First-principles data

formula & space group & measured & theory & remark & result \\
\hline
CaCdVO3Te & P1 & - & r2SCAN & the magnetic order is undecided & maximum local magnetic moment 0.73 μ_B; spontaneous magnetization 0.08 T; energy change from FM to the most stable non-FM ordering 0.0 meV per magnetic atom \\
FeIn2GaAlO6N & P63mc & - & r2SCAN+U & - & maximum local magnetic moment 3.67 μ_B; spontaneous magnetization 0.00 T; energy change from FM to the most stable non-FM ordering -377 meV per magnetic atom \\
Ti$_5$Mn$_3$N$_5$ & P4/mmm & - & r2SCAN & - & maximum local magnetic moment 3.75 μ_B; spontaneous magnetization 0.00 T; magnitude of the spin polarisation P at the Fermi energy 0.00 %; energy change from FM to the most stable non-FM ordering -101 meV per magnetic atom \\
Zn$_2$AgF$_6$ & P4$_2$/mnm & - & r2SCAN & - & maximum local magnetic moment 0.57 μ_B; spontaneous magnetization 0.00 T; energy change from FM to the most stable non-FM ordering -12 meV per magnetic atom \\
V11Mn8Al5 & C2/m & - & r2SCAN & - & maximum local magnetic moment 3.01 μ_B; spontaneous magnetization 0.52 T; magnitude of the spin polarisation P at the Fermi energy 21 % \\
IrFe$_2$MnO$_6$ & R32 & - & r2SCAN+U & - & maximum local magnetic moment 3.89 μ_B; spontaneous magnetization 0.00 T; magnitude of the spin polarisation P at the Fermi energy 0.00 % \\
GaFe$_2$Ge & P4/mmm & - & r2SCAN & - & maximum local magnetic moment 2.65 μ_B; spontaneous magnetization 0.00 T; magnitude of the spin polarisation P at the Fermi energy 0.00 %; energy change from FM to the most stable non-FM ordering -34 meV per magnetic atom \\
CaLaW2O7 & C2/c & - & r2SCAN+U & - & maximum local magnetic moment 0.95 μ_B; spontaneous magnetization 0.24 T; energy change from FM to the most stable non-FM ordering 25 meV per magnetic atom \\
Cr5C2Se & P1 & - & r2SCAN & - & maximum local magnetic moment 3.68 μ_B; spontaneous magnetization 0.30 T; magnitude of the spin polarisation P at the Fermi energy 13 % \\
Fe$_6$Co$_4$ZnGeO$_{16}$ & Cm & - & r2SCAN & the magnetic order is undecided & maximum local magnetic moment 3.87 μ_B; spontaneous magnetization 1.18 T; magnitude of the spin polarisation P at the Fermi energy 6 %; energy change from FM to the most stable non-FM ordering -86 meV per magnetic atom \\
Cr$_2$Se$_2$IBr & Pmm2 & - & r2SCAN+rVV10 & the magnetic order is undecided & maximum local magnetic moment 2.94 μ_B; spontaneous magnetization 0.46 T; energy change from FM to the most stable non-FM ordering 0.0 meV per magnetic atom \\
Cu$_5$O$_4$ & Pmmm & - & r2SCAN+U & - & maximum local magnetic moment 0.63 μ_B; spontaneous magnetization 0.00 T; energy change from FM to the most stable non-FM ordering -26 meV per magnetic atom \\
K4Na2Co2O5 & P42/mnm & - & r2SCAN+U & - & maximum local magnetic moment 2.33 μ_B; spontaneous magnetization 0.00 T; energy change from FM to the most stable non-FM ordering -72 meV per magnetic atom \\
Ca$_2$Fe$_2$C$_5$O$_{15}$ & P1 & - & r2SCAN & - & maximum local magnetic moment 3.85 μ_B; spontaneous magnetization 0.00 T; energy change from FM to the most stable non-FM ordering -24 meV per magnetic atom \\
Mn$_2$PmGe$_2$ & I4/mmm & - & r2SCAN & 4f moments left out & maximum local magnetic moment 3.62 μ_B; spontaneous magnetization 0.00 T; magnitude of the spin polarisation P at the Fermi energy 0.00 %; energy change from FM to the most stable non-FM ordering -71 meV per magnetic atom \\
CrInO$_3$ & R-3 & CrInO3 (Pnma): ordered moment 2.5 μB (for Cr, at 1.5 K, by neutron diffraction, on a polycrystal) & r2SCAN+U & the magnetic order is undecided & maximum local magnetic moment 2.47 μ_B; spontaneous magnetization 0.62 T; energy change from FM to the most stable non-FM ordering 0.2 meV per magnetic atom \\